Calculated properties

Crystal  Symmetry  Functional  Result  experiment
(H3O)Br·2H2O  No. 1  r2SCAN+rVV10  average volume per atom 10.2 Å³/atom  -
MnNbTe4  P2/m  r2SCAN+rVV10  avg. Bader vol. (Mn) 12.6 Å3; avg. Bader vol. (Nb) 15.7 Å3; avg. Bader vol. (Te) 34.5 Å3  -
Na2CuP2O7  No. 14  r2SCAN+U  valence band edge splitting ΔEv between spin channels 0.21 eV; opposite-spin conduction band edge above the CBM 2.81 eV  -
TlMnFeCl6  No. 149  r2SCAN+U+rVV10  density of states effective mass for electrons 21 m₀; effective density of states at the conduction band edge at 300 K 2.4e+21 per cm³; energy separation to the next conduction band of the same spin 0.01 eV; hole effective mass mp* 1.5 m₀; hole density-of-states effective mass 2.0 m₀; 300 K effective density of valence-band states NV 7.3e+19 per cm³  -
Rb3Li2VF9  No. 12  r2SCAN+U  avg. Bader vol. (Rb) 23.3 Å3; avg. Bader vol. (Li) 3.4 Å3; avg. Bader vol. (V) 6.4 Å3; avg. Bader vol. (F) 15.4 Å3  -
C4H6NiS6  No. 14  r2SCAN+rVV10  avg. Bader vol. (Ni) 13.5 Å3; avg. Bader vol. (C) 10.5 Å3; avg. Bader vol. (H) 6.3 Å3; avg. Bader vol. (S) 25.3 Å3  -
NaPd2Ge2  I4/mmm  r2SCAN  E_form -0.43 eV atom⁻¹  -
La2CoIrO6  P21/c  HSE06  theoretical min. direct gap 1.45 eV  band gap 0.26 eV (thermal activation of resistivity)